First-principles data

1. monoclinic LaPTe [P21/m]: HSE06 calculated direct band gap 1.05 eV, density 5.86 g/cm3, E_compound − E_competing phases 23 meV atom⁻¹
2. rhombohedral AgP3Se6 [R3]: optB86b-vdW magnetic moment 0.0 μB/atom
3. Rb4(O2)Br2 [I4/mmm]: HSE06 calculated direct band gap 3.07 eV
4. orthorhombic Na2HgF4 [Cmmm]: r2SCAN volume 15 Å³/atom
5. infinite-layer SrFeO2 [P4/mmm]: r2SCAN+U magnetic moment 0.0 μB/atom
6. orthorhombic CuCrO3 [Pnma]: r2SCAN+U max. atomic moment 2.12 μB, net magnetization 0.25 T, unsigned degree of spin polarisation at E_F 100 %
7. monoclinic Cs4Sn3I2Br10 [C2/m]: r2SCAN calculated direct band gap 0.67 eV
8. tetragonal Sr2TaSbO6 [I4/m]: r2SCAN volume 14 Å³/atom
9. cubic Pa3Co3Sb4 [I-43d]: r2SCAN+rVV10 magnetic moment 0.0 μB/atom
10. monoclinic Cs2SnGeBr6 [Pm]: r2SCAN+rVV10 density 4.27 g/cm3, E_compound − E_competing phases 20 meV atom⁻¹, cohesive energy 3.09 eV/atom
11. orthorhombic Ag2SO4 [Fddd]: HSE06 calculated direct band gap 3.29 eV
12. Ce2CrMoO6 [P21/c]: r2SCAN calculated bandgap energy 0.4 eV
13. tetragonal TlNi2Se2 [I4/mmm], no spin: r2SCAN shear modulus of elasticity 14 GPa, modulus of elasticity 38 GPa
14. hexagonal VC [P63/mmc]: r2SCAN volume 9 Å³/atom [expt.: VC (Fm-3m): volume = 9.14 Å³/atom (diffraction)]
15. rhombohedral LiAsF6 [R-3]: r2SCAN+rVV10 volume 11 Å³/atom
16. orthorhombic Ti3ZnGa2Al4 [Cmmm]: r2SCAN E_compound − E_competing phases 5 meV atom⁻¹, electronic density of states at the Fermi level N(E_F) 0.42 per eV per atom
17. monoclinic HgCdPCl2 [C2/m]: r2SCAN shear modulus of elasticity 16 GPa, modulus of elasticity 43 GPa
18. monoclinic Na2CdS2 [P2/m]: r2SCAN+rVV10 magnetic moment 0.0 μB/atom
19. triclinic LiRh(AsO4)F [P-1]: r2SCAN enthalpy of formation -1.6 eV/atom
20. rhombohedral KV(SO4)2 [R-3]: r2SCAN+U calculated direct band gap 1.82 eV
21. cubic Ag2FeO4 [Fd-3m]: r2SCAN magnetic moment 0.0 μB/atom
22. YScGe3 [C2221]: the RPA on formation and cohesion (on PBEsol's orbitals) RPA-calculated E_form -0.71 eV/atom, E_coh (RPA) 4.43 eV/atom
23. orthorhombic RbNaCu2O4 [Pmmn]: r2SCAN+rVV10 density 4.05 g/cm3, E_compound − E_competing phases 36 meV atom⁻¹, cohesive energy 3.84 eV/atom
24. tetragonal Li2La2Sb3As [P4mm]: r2SCAN+rVV10 volume 25 Å³/atom